- trigonal InGaAl₂P₄ in P3m1, no. 156: PW91 (remark: without LO-TO splitting) highest Γ-point phonon frequency 432 1/cm
- L10 NiCu in P4/mmm: DFT-LDA (remark: without LO-TO splitting) highest Γ-point phonon frequency 300 1/cm
- GaIn$_4$P$_4$As in R3m: SevenNet-0 (machine-learned potential) (remark: without LO-TO splitting) highest Γ-point phonon frequency 332 1/cm
- In$_4$PAs$_3$ in P3m1: GFN1-xTB (tight binding) (remark: without LO-TO splitting) highest Γ-point phonon frequency 335 1/cm
- CsKSn2Cl6 in P4/mmm: PET-OMat-S (machine-learned potential) (remark: without LO-TO splitting) highest Γ-point phonon frequency 228 1/cm
- Ti2CoNi3Si6 in Amm2: MACE-MPA-0 (machine-learned potential) (remark: doubtful: it relaxed to a cell whose proportions differ from the given one's by over 8%; without LO-TO splitting) highest Γ-point phonon frequency 367 1/cm
- Sc$_4$GaB$_2$N$_7$ in Cm: PET-OMat-S (machine-learned potential) (remark: without LO-TO splitting) highest Γ-point phonon frequency 1335 1/cm
- Rb3LiGe4 in Pnma: PET-OMat-S+D3(BJ) (machine-learned potential) (remark: without LO-TO splitting) highest Γ-point phonon frequency 459 1/cm
- MoRu in P-6m2, +1.6% biaxial strain in the (0001) plane: PET-MAD-S 1.6 (machine-learned potential) (remark: without LO-TO splitting) highest Γ-point phonon frequency 154 1/cm
- NbZr2O6 in I4/mmm: SevenNet-0 (machine-learned potential) (remark: without LO-TO splitting) highest Γ-point phonon frequency 517 1/cm
- ThC$_{12}$ in Fm$\bar{3}$m: PET-OMat-S (machine-learned potential) (remark: without LO-TO splitting) highest Γ-point phonon frequency 977 1/cm
- tetragonal tungsten disilicide in I4/mmm, -1% uniaxial strain along [100]: MACE-MPA-0 (machine-learned potential) (remark: without LO-TO splitting) highest Γ-point phonon frequency 410 1/cm; vs expt.: WSi2 (I4/mmm): highest zone-centre phonon 450 cm⁻¹ (film, Raman scattering)
- hexagonal NbWTe₄ in No. 187: rVV10 (remark: without LO-TO splitting) highest Γ-point phonon frequency 244 1/cm
- PbGeSi in P3m1: MACE-MPA-0 (machine-learned potential) (remark: without LO-TO splitting) highest Γ-point phonon frequency 359 1/cm
- InGaNAs in R3m: MACE-MPA-0 (machine-learned potential) (remark: without LO-TO splitting) highest Γ-point phonon frequency 448 1/cm
- Pb$_3$Se$_2$Te in P$\bar{3}$m1, -0.75% biaxial strain in the (0001) plane: PW91 (remark: without LO-TO splitting) highest Γ-point phonon frequency 140 1/cm
- TiTaCo$_6$ in P4/mmm: EAM (force field) (remark: without LO-TO splitting) highest Γ-point phonon frequency 325 1/cm
- YSc$_2$InN$_4$ in P4mm, -1.5% biaxial strain in the (001) plane: PET-MAD-S 1.6 (machine-learned potential) (remark: without LO-TO splitting) highest Γ-point phonon frequency 593 1/cm
- Mg$_2$Zn$_2$S$_3$Se in P3m1: GGA-PBEsol (remark: without LO-TO splitting) highest Γ-point phonon frequency 388 1/cm
- ZrAsBr, nanosheet: GGA-PBEsol (remark: without LO-TO splitting) highest Γ-point phonon frequency 266 1/cm
- zinc-blende cadmium telluride, +1.5% biaxial strain in the (001) plane: PBEsol+D3 (remark: without LO-TO splitting) highest Γ-point phonon frequency 149 1/cm; vs expt.: unstrained CdTe (F-43m): highest zone-centre phonon 141 cm⁻¹ (Raman scattering)
- LiC in Immm, +2% biaxial strain in the (001) plane: MACE-MPA-0 (machine-learned potential) (remark: without LO-TO splitting) highest Γ-point phonon frequency 1764 1/cm; vs expt.: unstrained LiC (Immm): highest zone-centre phonon 1872 cm⁻¹ (powder, Raman at room temperature)
- LaLuO3 in P3m1: DFT-LDA (remark: without LO-TO splitting) highest Γ-point phonon frequency 542 1/cm
- BaCa$_2$S$_3$ in P$\bar{3}$m1: PET-OMat-S (machine-learned potential) (remark: without LO-TO splitting) highest Γ-point phonon frequency 290 1/cm